Calculated properties

[r2SCAN+rVV10, with faces that a learned potential relaxed and DFT didn't] EuSn2Sb2 (P-3m1, no. 164), face: (0 0 1): formation energy of a 5 nm particle, from slabs that a learned potential relaxed and DFT didn't = -0.324 eV per atom
[DFT-r2SCAN] ScPtB4 (Cmmm, no. 65): energy of formation = -0.5 eV per atom
[r2SCAN+rVV10] La2NiI (Pnma, no. 62): net moment = 0.1 μB per atom
[VASP (PBE, half hole)] Cl–Si(O)–Si–SH dimers: Si 2p shift of the right atom = 0.39 eV
[r2SCAN+rVV10] rutile germanium(IV) oxide (P4_2/mnm, no. 136): volume = 9 Å³ per atom [observed: volume = 9.20 Å³/atom (diffraction)]
[DFT-r2SCAN] Si: silicon with 2 Si added, structure 943310: energy from the start = -2.17 eV
[DFT-r2SCAN] LaAlN2 (I-42d): volume = 14 Å³ per atom
[RPBE] DyNi2B2(11-1) surface (C2/c, no. 15): barrier to splitting adsorbed N2 in RPBE = 1.36 eV, barrier to splitting gaseous N2 in RPBE = 0.71 eV, energy of N2's fragments side by side in RPBE = 0.16 eV, transition-state energy for splitting N2 in RPBE = 0.71 eV, adsorption energy of whole N2 in RPBE = -0.65 eV
[DFT-r2SCAN] LaThN2 (I41/amd): volume = 18 Å³ per atom
[DFT-r2SCAN] Gd2CI (R-3m, no. 166): theoretical band gap = 0.0 eV
[DFT-PBE] Si(O)(O)–S–Si dimer terminated by HO (left) and SH (right) under +0.5% strain: strain and crowding energy = 1.36 eV per dimer, ionisation energy = 5.17 eV
[DFT-r2SCAN] CuNbF6 (C2/m): volume = 15 Å³ per atom
[DFT-r2SCAN] barium tetraborate (BaB4O7) (P2_12_12, no. 18): density = 4.57 g/cm³, energy above competing phases = 14 meV/atom, cohesive energy = 6.68 eV/atom [observed: BaB4O7 (monoclinic, P21/c): density = 3.57 g/cm³ (single crystal)]
[r2SCAN+D4] CdI(001) surface (C2/m, no. 12): surface energy = 0.2 J/m²
[DFT-HSE06] GeO (Pca21): theoretical least direct gap = 2.99 eV
[DFT-r2SCAN] NaYSi2N4 (I-4, no. 82): volume = 12 Å³ per atom